We ran hybrid DFT (HSE06) on Rb2TeSeS4 (P1) (+2.4% uniaxial strain along [001]) (remark: doubtful) and found that its hole mass (harmonic mean over directions) is 1.677 m_e.
When C18H8N4O2 (C2/m) (at 1 GPa) is calculated with r²SCAN+D3(BJ), the volume is 9.1 Å³ per atom. When C18H8N4O2 (C2/m) at ambient pressure is measured, the volume is 10.04 Å³/atom (296 K, diffraction).